DFT results

zincblende zinc sulfide [F-43m], +1.6% isotropic strain within the (001) plane by rev-vdW-DF2 => volume per atom 20.1 Å^3/atom [experiment: unstrained ZnS (F-43m): volume 19.09 Å³/atom (diffraction)]
GaAlAs2 [P3m1] by GFN1-xTB (tight binding) => volume per atom 22.8 Å^3/atom
Heusler ScPd2Sn [Fm-3m] by DFT (LDA) => theoretical band gap 0.00 eV [experiment: band gap 0 eV (BiF3 type, a metal, no gap)]
γ-titanium aluminide [P4/mmm], -1.5% isotropic strain within the (001) plane by EAM (force field) => strain energy E_s 4.554 meV/atom, mean biaxial stress (tension positive) -2.992 GPa
Ti2RuAl [P4/mmm] by DFT-PBE => N(E) within ~0.2 eV of E_F 1.026 states/eV per atom, Fermi-surface average of v_F 2.140 10⁵ m/s
wurtzite AlN [P63mc], +2.4% biaxial strain in the (0001) plane by DFT-PBEsol => unit-cell parameter a 3.196 Å, c-axis length 4.916 Å, mass density 3.131 g cm⁻³, average nearest-neighbor distance 1.915 Å, smallest first-neighbour distance of aluminum 1.915 Å, longest center-to-vertex distance in the Al coordination polyhedron 1.923 Å [experiment: unstrained AlN (P63mc): density 3.3 g/cm³ (ceramic, AlN > 97%); unstrained AlN (hP4, P63mc): a = 3.11 Å]
A15 niobium-tin by DFT-r2SCAN => unit-cell parameter a 5.302 Å, mass density 8.856 g cm⁻³, average nearest-neighbor distance 2.729 Å, average distance d_avg from Sn to the 12 nearest atoms 2.964 Å [experiment: a = 5.29 Å (X-ray diffraction), density 8.92 g/cm³]
GeSiC2 [P-4m2], +0.5% uniaxial strain along [001] by vdW-DF-cx => theoretical band gap 1.40 eV
GaAl2P2N [I-4m2] by WC => orientationally averaged effective hole mass (harmonic average) 0.265 m_e
rock-salt TiC [Fm-3m], -0.8% biaxial strain in the (110) plane by GFN1-xTB (tight binding) (remark: without LO-TO splitting) => maximum zone-center phonon frequency (no LO-TO splitting) 407 cm^-1
Ba2MgWS6 [Fm-3m] by DFT-r2SCAN => mass density 4.826 g cm⁻³, average nearest-neighbor distance 2.601 Å, unit-cell parameter a 9.759 Å, average distance from the S site to its 2 nearest neighbors 2.440 Å
zinc selenide, -1% isotropic strain within the (001) plane by DFT-PBEsol => incompressibility 68 GPa [experiment: unstrained ZnSe (zincblende, F-43m): bulk modulus 62.4 GPa]
MgZnSe2 [R-3m] by DFT-PBEsol => volume per atom 19.3 Å^3/atom
InAlN2 [P3m1] by DFT-PBEsol => unit-cell parameter a 3.307 Å, c-axis length 5.454 Å, mass density 5.459 g cm⁻³, average nearest-neighbor distance 1.954 Å, smallest first-neighbour distance of nitrogen 1.868 Å, longest center-to-vertex distance in the N coordination polyhedron 2.178 Å
Hg2ZnSe3 [P3m1] by DFT-PBEsol => ΔE_f -0.33 eV/atom
CdZnS2 [P-4m2], -2.4% biaxial strain in the (001) plane by RPBE => lowest zone-centre optic mode frequency (negative when imaginary) 67.03 cm^-1